First-principles data

Task: estimate the LDA result for Mg2GeSiN4 (space group Pc) (remark: doubtful: it includes the strain energy of another functional's geometry).
Answer: enthalpy of formation -1.20 eV/atom

Q: What does PET-OMat-S (machine-learned potential) give for CaCd2P2 (space group P-3m1)?
A: The enthalpy of formation is -0.58 eV/atom.

Q: What does PBEsol give for BaSc2B2O7 (space group #155)?
A: The enthalpy of formation is -3.00 eV/atom.

Q: What does rev-vdW-DF2 give for W4S3Te5 (space group #8)?
A: The enthalpy of formation is -0.34 eV/atom.

Q: What does PBEsol give for HfTiO4 (space group C2/m)?
A: The enthalpy of formation is -3.38 eV/atom.
In the lab, HfTiO4 (orthorhombic alpha-PbO2 type, disordered, Pbcn) shows a formation enthalpy of -2034 kJ/mol (powder, 298 K, oxide-melt solution calorimetry with tabulated oxide enthalpies).

Task: estimate the PBE result for InSc3O6 (space group #146) (remark: doubtful: it includes the strain energy of another functional's geometry).
Answer: enthalpy of formation -3.01 eV/atom

Task: estimate the PET-OMat-S (machine-learned potential) result for orthorhombic PdS2 (space group Pbca) (remark: doubtful: it includes the strain energy of another functional's geometry).
Answer: enthalpy of formation -0.27 eV/atom
In experiments on it, the formation enthalpy is -81.2 kJ/mol, or -0.281 eV/atom (298 K).

Q: What does PBEsol give for Mg3ZnO4 (space group #166)?
A: The enthalpy of formation is -2.43 eV/atom.

Q: What does PET-OMat-S (machine-learned potential) give for GdScSi2 (space group Amm2)?
A: The enthalpy of formation is -0.77 eV/atom.

Q: What does PET-OMat-S (machine-learned potential) give for NiAl3 (space group #62)?
A: The enthalpy of formation is -0.40 eV/atom.
When it is measured, the formation enthalpy is -150.6 kJ/mol (orthorhombic, 298 K).

Q: What does MACE-MPA-0+D3(BJ) (machine-learned potential) give for In3Sb3SeTe8 (space group #8)?
A: The enthalpy of formation is -0.23 eV/atom.

Q: What does r2SCAN give for B1 ZrN (remark: doubtful: it includes the strain energy of another functional's geometry)?
A: The enthalpy of formation is -1.95 eV/atom.
Measurements on it find a formation enthalpy of -87 kcal/mol (298 K).